rVV10 gives rhombohedral dibismuth triselenide (#166) (remark: without LO-TO splitting) a maximum zone-center phonon frequency (no LO-TO splitting) of 169 1/cm. In experiments on Bi2Se3 (R-3m), the highest zone-centre phonon is 172 cm⁻¹ (rhombohedral alpha, single crystal, Raman spectroscopy).
PET-OMat-S (machine-learned potential) gives titanium lead boride (Ti3PbB) (#221) (remark: without LO-TO splitting) a maximum zone-center phonon frequency (no LO-TO splitting) of 658 1/cm.
PBEsol gives potassium lithium mercury sulfide (KLiHgS2) (#119) (remark: without LO-TO splitting) a maximum zone-center phonon frequency (no LO-TO splitting) of 321 1/cm.
r2SCAN+rVV10 predicts that SnS2 (R-3m) (on the lattice of ZrS2) (remark: without LO-TO splitting) has a maximum zone-center phonon frequency (no LO-TO splitting) of 341 1/cm. In the lab, unstrained SnS2 (P-3m1) shows a highest zone-centre phonon of 339 cm⁻¹ (single crystal, room-temperature far-infrared reflectivity).
EAM (force field) gives NiAgCu2 (I-4m2) (remark: without LO-TO splitting) a maximum zone-center phonon frequency (no LO-TO splitting) of 236 1/cm.
PBEsol gives In4Sb3P (#8) (-1% uniaxial strain along [001]) (remark: without LO-TO splitting) a maximum zone-center phonon frequency (no LO-TO splitting) of 284 1/cm.
PBEsol predicts that Pd2AuAl (P4/mmm) (remark: without LO-TO splitting) has a maximum zone-center phonon frequency (no LO-TO splitting) of 327 1/cm.
r2SCAN predicts that B2Al4AsSb5 (#156) (remark: without LO-TO splitting) has a maximum zone-center phonon frequency (no LO-TO splitting) of 545 1/cm.
PBEsol gives potassium gold iodide (K5AuI4) (#12) (remark: without LO-TO splitting) a maximum zone-center phonon frequency (no LO-TO splitting) of 123 1/cm.
PBEsol predicts that barium magnesium silver germanide (BaMgAgGe2) (#119) (remark: without LO-TO splitting) has a maximum zone-center phonon frequency (no LO-TO splitting) of 250 1/cm.
r2SCAN gives cadmium zinc selenide (CdZn3Se4) (#160) (at 3 GPa) (remark: without LO-TO splitting) a maximum zone-center phonon frequency (no LO-TO splitting) of 250 1/cm.
SevenNet-l3i5 (machine-learned potential) predicts that NaAuZn2Sn intermetallic (#107) (remark: without LO-TO splitting) has a maximum zone-center phonon frequency (no LO-TO splitting) of 148 1/cm.
LDA gives MgInBr2Cl (#123) (+2% uniaxial strain along [110]) (remark: without LO-TO splitting) a maximum zone-center phonon frequency (no LO-TO splitting) of 374 1/cm.
PET-OMat-S (machine-learned potential) gives cadmium zirconium nitride (CdZr2N) (#166) (remark: without LO-TO splitting) a maximum zone-center phonon frequency (no LO-TO splitting) of 509 1/cm.
PBEsol predicts that ZnLaSn intermetallic (#129) (remark: without LO-TO splitting) has a maximum zone-center phonon frequency (no LO-TO splitting) of 167 1/cm.
r2SCAN predicts that α-VIr (#65) (-1.5% uniaxial strain along [100], other dimensions held) (remark: without LO-TO splitting) has a maximum zone-center phonon frequency (no LO-TO splitting) of 366 1/cm.